Simulation summary

VO in R$\bar{3}$m, under uniaxial strain of +0.5% in the [0001] direction
functional: DFT-PBE
net magnetic moment: 0.00 μB/atom

LaCrGe$_3$ in P6$_3$/mmc, uniaxial ε_[11$\bar{2}$0] = +3%, ε$_⊥$ = 0
functional: DFT-PBEsol
net magnetic moment: 0.28 μB/atom
lab value: unstrained LaCrGe3 (hexagonal, P63/mmc): saturation moment per atom 0.25 μB